Hf<sub>2</sub>Zr<sub>2</sub>TiWN<sub>6</sub> (C2, No. 5) / SevenNet-0 (machine-learned potential) / atomic volume 11.3 Å³ per atom
ordered Hf<sub>0.5</sub>Ti<sub>0.5</sub>O<sub>2</sub> (P2<sub>1</sub>/m, No. 11), (010) surface, 7.3 Å thick layer / hybrid DFT (HSE06) / electron affinity χ 3.40 eV
In2PSb (R3m), (11-20) surface, 8.8 Å film / DFT (r2SCAN) / electron affinity χ 3.82 eV
ScGaIn<sub>2</sub>O<sub>6</sub> (R3, No. 146) / DFT (PBEsol) / density 6.254 g cm⁻³ / mean nearest-neighbour distance 2.032 angstrom / lattice parameter along the a axis 5.335 angstrom / cell length c 14.23 angstrom / avg. distance from Sc to its 6 NNs 2.119 angstrom / avg. distance from Ga to its 6 NNs 2.028 angstrom
TiMoC (I-4m2, No. 119), (100) surface, 4.3 Å thick layer / PET-OMAD-S (machine-learned potential) / surface energy per unit area 2.23 J/m²
SiCO4 (Cc) / MACE-MPA-0 (machine-learned potential) (remark: without LO-TO splitting) / highest Γ-point phonon frequency 1194 cm^-1
SnSi3 (R-3m), neutral Si vacancy (next to 1 Si and 3 Sn), 32-atom cell, Si-rich / DFT (r2SCAN) / E<sub>f</sub> 1.56 eV
ordered Si<sub>0.5</sub>Sn<sub>0.5</sub> (P6<sub>3</sub>mc, No. 186), (10-10) surface, 11.0 Å thick hydrogen-passivated film / DFT (PBEsol) / ionisation energy 4.43 eV
MnBi<sub>2</sub>Te<sub>4</sub> (R-3m, No. 166), neutral tellurium-site vacancy (3-fold site), +3% biaxial strain in the (0001) plane, 28-atom supercell / rev-vdW-DF2 / mean outward displacement of first-shell atoms from the defect site -0.199 angstrom / max. displacement of host atoms 0.425 angstrom
GeBiSbTe₄, hafnium atom occupying an antimony lattice site in a sheet, 1 in 4 / SevenNet-l3i5 (machine-learned potential) / substitution energy E<sub>sub</sub> -1.42 eV
AgMg<sub>2</sub>GaS<sub>4</sub> (Pmn2<sub>1</sub>, No. 31) / DFT (PBEsol) / atomic volume 21.8 Å³ per atom
Hg (P6/mmm), (11-20) surface, 11.2 Å film / DFT (PBE) / mean nearest-neighbour distance 3.286 angstrom / distance between the top and bottom atomic planes of the slab 8.847 angstrom / shortest interatomic distance 3.235 angstrom
Ga<sub>5</sub>AlN<sub>6</sub> (P31m, No. 157), neutral gallium-site vacancy (site 1 of 2), periodic cell with 36 atoms / PBE+D3(BJ) / calculated maximum bandgap in the neighbourhood of the Fermi energy 1.734 eV / calculated E<sub>gap</sub> (HOMO-LUMO) 0.145 eV
2H-AuAlO2 (P63/mmc), (10-10) surface, 10.2 Å film / DFT (PBE) / electron affinity χ 4.61 eV
Pt<sub>2</sub>Pd<sub>3</sub> (C2/m, No. 12), (100) surface, 12.1 Å thick layer / DFT (PBE) / mean nearest-neighbour distance 2.729 angstrom / distance between the top and bottom atomic planes of the slab 10.98 angstrom / shortest interatomic distance 2.691 angstrom
niobium pentoxide (Nb<sub>2</sub>O<sub>5</sub>) (Pmmn, No. 59), (010) surface, 6.4 Å thick layer / DFT (PBE) / electron affinity χ 3.87 eV [expt.: Nb2O5 (phase not stated): electron affinity = 4.33 eV]
Ge<sub>7</sub>Si<sub>5</sub> (P1, No. 1), bismuth replacing germanium (next to 3 Ge and 1 Si), substitution level 1/21 / DFT (PBEsol) / substitution energy E<sub>sub</sub> 1.38 eV
ruthenium (Ru), (0001) surface, 6.4 Å thick layer / RPBE / calculated bandgap 0.00 eV [expt.: bulk Ru (P63/mmc): band gap = 0 eV (a metal, no gap)]
rock salt niobium carbide / DFT (PBEsol) / DOS within ~0.2 eV of E<sub>F</sub> 0.371 states/eV per atom / average Fermi velocity 8.029 10⁵ m/s
Fe<sub>2</sub>AsCl (P4mm, No. 99) / rev-vdW-DF2 / atomic volume 17.7 Å³ per atom
HgSbSe<sub>2</sub>S, 2D sheet / PBEsol+D3 / hole effective mass (harmonic mean over directions) 0.257 m₀
cadmium oxide (CdO) (Cmc2<sub>1</sub>, No. 36), +1% biaxial strain in the (11-20) plane / DFT (PBEsol) / cell length b 6.364 angstrom / cell length c 5.742 angstrom
Al<sub>2</sub>In<sub>2</sub>BP<sub>5</sub> (Cm, No. 8) / rSCAN (remark: doubtful: it includes the strain energy of another functional's geometry) / formation enthalpy -0.39 eV atom⁻¹
rutile VO2 (P42/mnm) / revPBE / magnetization M 0.33 Bohr magnetons per atom